Computed values

We ran r2SCAN+rVV10 on Si on the Cu site (Si$_{Cu}$) in stannite copper zinc germanium sulfide (1 in every 10 substituted) and found that its substitution energy is 3.2 eV.
When a neutral At vacancy (V$_{At}$) in MgH$_{4}$O$_{2}$At$_{2}$ (#12) (36-site supercell, all Δμ = 0 relative to the elemental phases) is calculated with HSE06, the defect formation energy is 3.7 eV.
When Ga on the Cd site (Ga$_{Cd}$) (site 3 of 3) in Cd$_{3}$Zn$_{3}$SSe$_{5}$ (#156) (1 in every 9 substituted) is calculated with r2SCAN, the substitution energy is 1.1 eV.
We ran r2SCAN on Fe substituting for Co (site 1 of 3) in Co7B3 (P63mc) (1 in 28) and found that its substitution energy is -0.1 eV.
We ran rMS-RPBEl on a (1 0 0)-oriented CaPt$_{2}$AlGe surface (#129) (film thickness 4.1 Å) (remark: doubtful) and found that its density of states within about 0.2 eV of the Fermi level is 0.387 states/eV per atom.
When P substituting for N in Ba2RhAgN (P4/mmm) (1 in 6) is calculated with PBEsol, the density of states within about 0.4 eV of the Fermi level is 0.409 states/eV per atom.
We ran HSE06 on a (1 0 0)-oriented americium oxychloride surface (#129) (film thickness 9.9 Å) and found that its net moment is 2.0 μB/atom.
When a (0 0 1)-oriented gallium vanadate surface (#12) (film thickness 12.4 Å) is calculated with r2SCAN+D3(BJ)-ATM, the surface energy is 0.6 J/m2.
When a 2D sheet of Mo₂SSeTe₂ (C2/m) (2 ML) is calculated with rev-vdW-DF2, the electron affinity is 3.7 eV.
We ran HSE06 on W on the Lu site (W$_{Lu}$) (site 2 of 2) in X1-lutetium oxyorthosilicate (1 in every 8 substituted) and found that its lattice constant a is 8.998 Å, its lattice constant b is 6.638 Å, its lattice constant c is 6.591 Å, its mean distance from the doped site to its 7 nearest neighbours is 2.263 Å and its change in volume per atom is -1.257 %.
When Lu on the Hf site (Lu$_{Hf}$) in hafnium pyrovanadate (#205) (1 in every 4 substituted) is calculated with TASK, the net spin moment of the cell is 1 μB and the largest spin moment on one atom is 0.065 μB.
We ran r2SCAN on Cd2Hg2SSe3 (P3m1) and found that its lattice constant a is 4.313 Å and its lattice constant c is 14.06 Å.
We ran vdW-DF3-opt2 on BaIr (#194) and found that its density of states within about 0.2 eV of the Fermi level is 1.426 states/eV per atom.
When Cr on the Cu site (Cr$_{Cu}$) (site 2 of 3) in γ-copper molybdate (1 in every 6 substituted) is calculated with SOGGA11-X (remark: doubtful), the theoretical widest gap near the Fermi level is 2.105 eV, the theoretical gap between filled and empty levels is 2.105 eV, the net spin moment of the cell is 5 μB and the largest spin moment on one atom is 2.844 μB.
We ran PET-OMat-S (machine-learned potential) on CrCo5Al4 (P4/mmm) (remark: without LO-TO splitting) and found that its top optical phonon is 391 cm-1.
When Rb$_{2}$Co$_{2}$NiS$_{4}$ (#69) is calculated with r2SCAN, the volume is 22 Å³/atom.
When Te on the Mo site (Te$_{Mo}$) in wolframite-type magnesium molybdate (1 in every 4 substituted) is calculated with HSE06, the theoretical widest gap near the Fermi level is 4.141 eV and the theoretical gap between filled and empty levels is 4.141 eV. Measurements on MgMoO4 (C2/m) find an optical gap of 4.97 eV (the energy at which the edge's Urbach tails converge, from 100 to 500 K, by optical absorption, on a single crystal).
We ran PBEsol on Sn$_{4}$HgSe$_{5}$ (#12) and found that its volume is 26 Å³/atom.
We ran DD-r2SCANH on a neutral Be vacancy in Be2Cl3I (Cm) (36-atom cell) (remark: doubtful) and found that its theoretical widest gap near the Fermi level is 4.706 eV.
When W on the Ti site (W$_{Ti}$) in Ti$_{4}$O$_{5}$ (#87) (1 in every 16 substituted) is calculated with PET-MAD-S 1.6 (machine-learned potential), the substitution energy is 4.1 eV.
When a (1 1 0)-oriented Ag$_{2}$Al surface (#15) (film thickness 8.2 Å) is calculated with PBEsol (remark: doubtful: this method may have relaxed the cell to another structure than the given one), the density of states within about 0.2 eV of the Fermi level is 0.266 states/eV per atom.
When In$_{5}$Se$_{6}$ (#12) is calculated with HSE06, the density of states within about 0.4 eV of the Fermi level is 0.190 states/eV per atom.
We ran PBEsol on SrCaZr$_{2}$O$_{6}$ (#31) and found that its onset of strong absorption (10 per μm) is 4.310 eV, its reflectance at 589 nm is 15.04 %, its refractive index at 589 nm is 2.267, its extinction coefficient at 589 nm is 0.000, its refractive index at 193 nm is 2.177 and its extinction coefficient at 193 nm is 1.542.
We ran r2SCAN+SOC on HfTaB$_{4}$ (#191) and found that its density of states within about 0.2 eV of the Fermi level is 0.210 states/eV per atom.
We ran r2SCAN on YSc2Ni3 (P4/mmm) and found that its energy of formation is -0.4 eV/atom.
We ran r2SCAN+D3(BJ) on Bi substituting for Se (site 4 of 5) in Hf4S2Se5Te (Pm) (1 in 20) and found that its lattice constant a is 6.481 Å, its lattice constant b is 3.736 Å, its lattice constant c is 12.68 Å, its mean distance from the doped site to its 3 nearest neighbours is 3.020 Å and its change in volume per atom is 0.339 %.
When SrH$_{2}$S$_{2}$ (#164) is calculated with r2SCAN+D4, the mean electron mass is 0.64 m_e.
We ran TASK on S on the O site (S$_{O}$) (site 4 of 4) in NbVO$_{5}$ (#62) (1 in every 20 substituted) and found that its theoretical widest gap near the Fermi level is 1.883 eV and its theoretical gap between filled and empty levels is 1.883 eV.
When PtAg$_{15}$ (#187) is calculated with SG4, the density of states within about 0.4 eV of the Fermi level is 0.311 states/eV per atom.
We ran r2SCAN on neutral interstitial B (B$_{i}$) in Pt$_{7}$Ni (#225) (32-atom supercell) (remark: doubtful: the cells may be in different spin or electronic states, so their differences needn't come from the stated change) and found that its density of states within about 0.4 eV of the Fermi level is 1.126 states/eV per atom, its spin polarisation near the Fermi level is -24.19 %, its net spin moment of the cell is 8.383 μB and its largest spin moment on one atom is 1.145 μB.
We ran r2SCAN on a (1 1 0)-oriented FeCoPdNi surface (#99) (film thickness 5.4 Å) (remark: doubtful: it includes the strain energy of another functional's geometry) and found that its surface energy is 2.0 J/m2.
We ran HSE06 on Zr on the Ti site (Zr$_{Ti}$) in HfTiIr$_{4}$Zn$_{2}$ (#123) (1 in every 4 substituted) (remark: doubtful) and found that its density of states within about 0.4 eV of the Fermi level is 0.096 states/eV per atom.